DFT results

With PBE, we obtain for the (001) monoclinic NiCu5 surface (P2/m, No. 10) (6.2 Å thick) a mean nearest-neighbour (NN) spacing of 2.524 Å, a film thickness (nucleus to nucleus) of 4.133 Å and a shortest interatomic distance of 2.515 Å.

With r²SCAN+rVV10, we obtain for a nanosheet of orthorhombic ordered W0.5Mo0.5O3 (Pmn21, No. 31) (layer count 2) a CBM depth below vacuum of 6.96 eV.

With MACE-MPA-0 (machine-learned potential), we obtain for galena (lead(II) sulfide) (Fm-3m, No. 225) an average volume per atom of 27.3 Å³/atom. Measurements on it find a volume of 25.98 Å³/atom (200 K, diffraction).

With r2SCAN, we obtain for neutral antisite Zr on the Hf sublattice (site 2 of 2) in tetragonal ordered Hf0.75Zr0.25O2 (I-42m, No. 121) (48-atom supercell) an average outward displacement of the defect's nearest neighbors of 0.012 Å and a largest displacement magnitude among host-lattice atoms of 0.013 Å.

Calculations on Sn incorporated on the Sb sublattice in trigonal InBNSb (P3m1, No. 156) (ε_biaxial = -1.2%, strain plane (0001) in the ordered-cell basis, doping level 1/9) with LDA yield a DOS within ~0.4 eV of EF of 0.149 states/eV per atom.

Calculations on orthorhombic ordered Ge0.5Sn0.5O2 (Cmmm, No. 65) with r2SCAN yield a unit cell dimension a of 6.428 Å, a unit-cell edge length b of 6.544 Å and a lattice constant c of 3.043 Å.

Calculations on a neutral O interstitial in Sc2Ge2Te5 (P-3m1) (36-atom cell) with rev-vdW-DF2 yield a theoretical largest Eg near the Fermi energy of 0.708 eV and a theoretical electronic gap between occupied and empty levels of 0.000 eV.

Calculations on tetragonal SrAl2Ga2 (I4/mmm, No. 139) with PBEsol+D3(BJ) (remark: doubtful: it includes the strain energy of another functional's geometry) yield an enthalpy of mixing ΔH_mix from the I4/mmm end members SrAl4 and SrGa4 of -67.98 meV per atom.

With MACE-MPA-0 (machine-learned potential), we obtain for the (110) B2 AlPt surface (Pm-3m, No. 221) (6.5 Å thick) a γ_surf of 0.86 J/m².

With PBE, we obtain for Hf substituting for Ti (site 2 of 2) in LiTi3S6 (P-3m1) (1 in 9) (remark: doubtful: it includes the strain energy of another functional's geometry) an energy of substitution of -0.63 eV.

With PBEsol, we obtain for the (311) surface of SrB6 (Pm-3m) (5.0 Å film) an E_vac − E_VBM of 3.58 eV.

With LDA, we obtain for the (11-20) surface of LiNbS3 (R3c) (12.6 Å film) a CBM depth below vacuum of 5.33 eV.